Calculated properties

compound & symmetry & case & method & remark & result & expt. \\
\hline
In2ScGaO6 (indium scandium gallium oxide) & P-6m2, #187 & - & DFT-PBEsol & - & electron effective mass 0.24 m_e & - \\
Na2TaNbO6 & R3 & +1.5% uniaxial strain along [0001] & DFT-PBE & - & elastic strain energy 1.409 meV per atom; longitudinal stress in uniaxial tension (+) or compression (−) 2.437 GPa & - \\
Hf2ZrTiN4 & Cm & +1.5% biaxial strain in the (001) plane & DFT (LDA) & - & unit-cell parameter a 10.51 Å; b-axis lattice constant 3.174 Å; lattice parameter c 5.362 Å; crystallographic density Dx 10.40 g/cm³; average nearest-neighbor distance 2.183 Å; distance from hafnium to the closest atom in its first coordination shell 2.184 Å & - \\
bismuth-IV & Cmce, #64 & - & DFT (LDA) & - & atomic volume 30.5 Å3/atom & Bi (R-3m): volume = 35.38 Å³/atom (diffraction) \\
VWSe4 (vanadium tungsten selenide) & P-6m2, #187 & constrained to the TaWSe4 lattice & DFT-PBE & - & density of electronic states g(E) within roughly 0.2 eV on either side of the Fermi level 0.182 states/eV per atom; spin polarisation near the Fermi level -45.43 %; highest spin moment of any atom 1.188 μ_B & - \\
Fe-Co-Pt-Cu compound Fe5Co6Pt2Cu & P4mm, #99 & - & DFT-PBEsol & - & net spin moment 1.77 μB per atom & - \\
w-aluminum nitride & - & - & MACE-MPA-0+D3(BJ) (machine-learned potential) & - & formation energy -1.55 eV atom⁻¹ & formation enthalpy = -1.648 eV/atom (hexagonal, 298 K) \\
bismuth tantalate (BiTaO4) & Cmmm, #65 & constrained to the BiVO4 lattice & HSEsol & - & calculated minimum direct band gap 2.152 eV & unstrained BiTaO4 (P-1): band gap = 3.06 eV (powder, UV-vis diffuse reflectance) \\
CuIn2Al3O8 (copper indium aluminum oxide) & Cm, #8 & - & BLYP & doubtful: it includes the strain energy of another functional's geometry & formation energy -2.28 eV atom⁻¹ & - \\
CaClNSn & R3m, #160 & - & PET-MAD-S 1.6 (machine-learned potential) & - & formation energy -1.17 eV atom⁻¹ & - \\
α-CsCl & Pm-3m & - & DFT-PBE & without LO-TO splitting & highest phonon wavenumber at q = 0 (without LO–TO splitting) 74 1/cm & CsCl (Pm-3m): highest zone-centre phonon = 101 cm⁻¹ (film, far-infrared transmission) \\
Ba3VMn2O9 (barium vanadium manganese oxide) & R-3m, #166 & - & PBE+U & - & net spin moment 0.47 μB per atom & - \\